First-principles data

Formula & Symmetry & lab value & Theory & Result \\
\hline
RaThBi2 & R-3m & - & r²SCAN+rVV10 & effective mass of electrons 0.26 mₑ \\
mullite-type Bi$_2$Fe$_4$O$_9$ & - & ordered moment = 3.52 μB (single crystal, for Fe, 15 K, single-crystal neutron diffraction) & r²SCAN+U & maximum local spin magnetic moment μ$_{spin}$ within a sphere 3.95 μ_B; min E(other magnetic orders) − min E(altermagnetic orders) -44 meV per magnetic atom \\
SrSeO3 & P1 & - & r2SCAN & Se 4p orbital occupancy per atom 2.1; mean energy of the filled selenium 4p states measured from the valence band edge -4.50 eV; O 2p orbital occupancy per atom 5.0; mean energy of the filled oxygen 2p states measured from the valence band edge -2.22 eV \\
La2AuAlSe5 & Cmc21 & - & r²SCAN+rVV10 & formation energy relative to the convex hull 80 meV atom⁻¹; cohesive energy 4.83 eV per atom; ρ 6.65 g/cm^3; formation energy with SOC -1.541 eV per atom \\
Y$_2$MgZrO$_6$ & #14 & - & HSE06 & theoretical band gap 6.1 eV \\
USr2P3 & C2/m & - & r²SCAN+rVV10 shifted to the HSE06 gap & refractive index in the long-wavelength limit 3.18; high-frequency dielectric constant 10.1; real part of the complex refractive index at 589 nm 3.95; long-wavelength birefringence 0.237; optical birefringence at 589 nm 0.341; direct-transition absorption onset at α = 1 × 10⁴ cm⁻¹ 1.62 eV \\
MnPd12Cu3 & P4/mmm & - & r2SCAN & modulus of rigidity 52.8 GPa; Young modulus 144 GPa; ν 0.36; ρ 11 g/cm^3; bulk modulus B 175 GPa; A$_U$ 1.2 \\
CoSn$_2$ & #12 & - & r2SCAN & formation energy per atom 0.2 eV per atom \\
Bi2AlTi6 & P-62m & - & r2SCAN & elastic tensor component C$_{11}$ 185 GPa; elastic tensor component C$_{12}$ 81.4 GPa; elastic tensor component C$_{13}$ 66.2 GPa; elastic tensor component C$_{33}$ 157 GPa; elastic tensor component C$_{44}$ 59.5 GPa \\
ScMn$_3$Ge$_2$ & #194 & - & r2SCAN & magnetic moment on the scandium atom -0.10 μ_B; magnetic moment on the germanium atom -0.08 μ_B \\
Zr$_2$BiTe & #14 & - & r²SCAN+rVV10 & mean atoms-in-molecules (AIM) charge on Zr 1.26 e; mean atoms-in-molecules (AIM) charge on Bi -1.25 e; mean atoms-in-molecules (AIM) charge on Te -1.27 e \\
Ag2OsCl4F2 & C2/m & - & r²SCAN+rVV10 & maximum local spin magnetic moment μ$_{spin}$ within a sphere 0.92 μ_B \\